WRhPt (Imm2) by AM05 → density of states N(E) averaged over approximately EF ± 0.2 eV 0.585 states/eV per atom, mean Fermi velocity ⟨vF⟩ 5.711 10⁵ m/s, orientationally averaged unscreened plasma frequency 6.311 eV, orientation-averaged ρλ product 8.198 10⁻¹⁶ Ω m²
YPd2Ga (Fm-3m) by r²SCAN → density of states N(E) averaged over approximately EF ± 0.2 eV 0.479 states/eV per atom, mean Fermi velocity ⟨vF⟩ 6.964 10⁵ m/s, orientationally averaged unscreened plasma frequency 5.880 eV, orientation-averaged ρλ product 10.23 10⁻¹⁶ Ω m²
PtPbBiO6 (P312) by BLYP → density of states N(E) averaged over approximately EF ± 0.2 eV 0.638 states/eV per atom, Hill-averaged shear modulus GH 33.07 GPa, isotropic Young's modulus in the Voigt–Reuss–Hill (VRH) scheme 85.30 GPa, stiffness matrix element C11 154.1 GPa, stiffness matrix element C12 79.32 GPa, stiffness matrix element C13 43.57 GPa
TiPdAs (P-62m) by DFT-LDA → density of states N(E) averaged over approximately EF ± 0.2 eV 0.991 states/eV per atom, degree of spin polarisation around EF 3.86 %, maximum atom-resolved spin moment 0.127 Bohr magnetons
gallium monoarsenide (P63/mmc) by vdW-DF3-opt1 → density of states N(E) averaged over approximately EF ± 0.2 eV 0.435 states/eV per atom
Nb4N5 (I4/m) by DFT-LDA → density of states N(E) averaged over approximately EF ± 0.2 eV 0.219 states/eV per atom
WVGeSi3 (Cm) by GGA-PBEsol → density of states N(E) averaged over approximately EF ± 0.2 eV 0.333 states/eV per atom, Hill-averaged shear modulus GH 160.7 GPa, isotropic Young's modulus in the Voigt–Reuss–Hill (VRH) scheme 379.0 GPa, orientationally averaged unscreened plasma frequency 3.687 eV, orientation-averaged ρλ product 17.02 10⁻¹⁶ Ω m², isotropic Poisson ratio (VRH) 0.179
BaPdZn2 (R-3m), lattice fixed to that of BaCuZn2 by SCAN → density of states N(E) averaged over approximately EF ± 0.2 eV 0.579 states/eV per atom, mean Fermi velocity ⟨vF⟩ 5.056 10⁵ m/s
BaCaLa2Rh (P4/mmm) by mBEEF → density of states N(E) averaged over approximately EF ± 0.2 eV 0.901 states/eV per atom
Ca2Co3Au (R-3m), +2% biaxial strain in (10-10), no Poisson relaxation by HSE → density of states N(E) averaged over approximately EF ± 0.2 eV 0.269 states/eV per atom, degree of spin polarisation around EF -0.20 %, maximum atom-resolved spin moment 1.930 Bohr magnetons, strain energy 6.665 meV atom⁻¹, ⟨σ∥⟩ (tension positive) 2.548 GPa
PbSi3 (Fmm2) by DFT-LDA → density of states N(E) averaged over approximately EF ± 0.2 eV 0.074 states/eV per atom
Heusler TaCo2Al, -2.25% biaxial strain in (001), no Poisson relaxation by r2SCAN+SOC → density of states N(E) averaged over approximately EF ± 0.2 eV 0.206 states/eV per atom, maximum atom-resolved spin moment 1.130 Bohr magnetons, largest magnitude of the atomic orbital moment μL 0.044 Bohr magnetons; vs experiment: unstrained TaCo2Al (Fm-3m): ordered moment 0.75 μB (for Co)
MnFe2 (Cmcm), +2.4% biaxial strain in the (100) plane by HSE → density of states N(E) averaged over approximately EF ± 0.2 eV 0.766 states/eV per atom, strain energy 23.39 meV atom⁻¹, ⟨σ∥⟩ (tension positive) 14.90 GPa
MgLaCo2P2 (P-3m1) by DFT-LDA → density of states N(E) averaged over approximately EF ± 0.2 eV 0.564 states/eV per atom
Pd2AuZn3 (P4/mmm) by LDA (VWN) → density of states N(E) averaged over approximately EF ± 0.2 eV 0.304 states/eV per atom
ScNi4Cu (F-43m), at 2 GPa by r²SCAN → density of states N(E) averaged over approximately EF ± 0.2 eV 0.992 states/eV per atom
titanium monosilicide (P4/mmm), lattice fixed to that of TiAl by r²SCAN → density of states N(E) averaged over approximately EF ± 0.2 eV 0.538 states/eV per atom
diindium selenide (P-3m1), (11-20) in-plane biaxial strain of -1.5% by optB86b-vdW → density of states N(E) averaged over approximately EF ± 0.2 eV 0.301 states/eV per atom, mean Fermi velocity ⟨vF⟩ 8.230 10⁵ m/s, strain energy 2.603 meV atom⁻¹, ⟨σ∥⟩ (tension positive) -0.984 GPa
CaAuMnSi2 (I-4m2) by N12 → density of states N(E) averaged over approximately EF ± 0.2 eV 0.749 states/eV per atom, degree of spin polarisation around EF -12.63 %, Hill-averaged shear modulus GH 54.00 GPa, isotropic Young's modulus in the Voigt–Reuss–Hill (VRH) scheme 135.3 GPa, stiffness matrix element C11 141.9 GPa, stiffness matrix element C12 42.74 GPa
BaAu2Ga2 (I4/mmm) by r²SCAN → density of states N(E) averaged over approximately EF ± 0.2 eV 0.531 states/eV per atom
HfWS2Se2 (C2/m), lattice fixed to that of HfTiS2Se2 by HSE → density of states N(E) averaged over approximately EF ± 0.2 eV 0.542 states/eV per atom
ScSbSe (P4/nmm) by r2SCAN+SOC → density of states N(E) averaged over approximately EF ± 0.2 eV 0.410 states/eV per atom
FeNiP (P-62m), +3.6% shear, axes [11-20] and [0001] by r2SCAN+rVV10 → density of states N(E) averaged over approximately EF ± 0.2 eV 0.620 states/eV per atom, degree of spin polarisation around EF -36.40 %, maximum atom-resolved spin moment 2.323 Bohr magnetons, strain energy 4.039 meV atom⁻¹, σ_shear 3.319 GPa
Zr2InAl (P4/mmm), (100) in-plane biaxial strain of +1% by GGA-PBEsol → density of states N(E) averaged over approximately EF ± 0.2 eV 0.693 states/eV per atom, mean Fermi velocity ⟨vF⟩ 4.021 10⁵ m/s, strain energy 2.410 meV atom⁻¹, ⟨σ∥⟩ (tension positive) 1.957 GPa
RuLiO3 (Pmmm), lattice fixed to that of RuAgO3 by HSE → density of states N(E) averaged over approximately EF ± 0.2 eV 0.224 states/eV per atom
Mo3In (P4/mmm) by HSE12 → density of states N(E) averaged over approximately EF ± 0.2 eV 0.376 states/eV per atom, mean Fermi velocity ⟨vF⟩ 5.197 10⁵ m/s
SnHgSeTe (P-6m2) by rVV10 → density of states N(E) averaged over approximately EF ± 0.2 eV 0.201 states/eV per atom
ZrMoGe4 (Cmmm) by OFR2 → density of states N(E) averaged over approximately EF ± 0.2 eV 0.385 states/eV per atom
beta-gallium monotelluride, +5.4% shear, axes [11-20] and [1-100] by rVV10 → density of states N(E) averaged over approximately EF ± 0.2 eV 0.029 states/eV per atom, strain energy 6.752 meV atom⁻¹, σ_shear 1.275 GPa
PtSi2 (Pnnm) by WC → density of states N(E) averaged over approximately EF ± 0.2 eV 0.324 states/eV per atom
MoCo2 (Cmcm) by mBEEF → density of states N(E) averaged over approximately EF ± 0.2 eV 0.974 states/eV per atom
Ca2In (I4/mmm) by GGA-PBEsol → density of states N(E) averaged over approximately EF ± 0.2 eV 0.670 states/eV per atom, mean Fermi velocity ⟨vF⟩ 5.540 10⁵ m/s, orientationally averaged unscreened plasma frequency 4.623 eV, intraband plasma frequency ωp (E ∥ ab) 4.540 eV, Drude plasma frequency for light polarized along c 4.784 eV, orientation-averaged ρλ product 15.42 10⁻¹⁶ Ω m²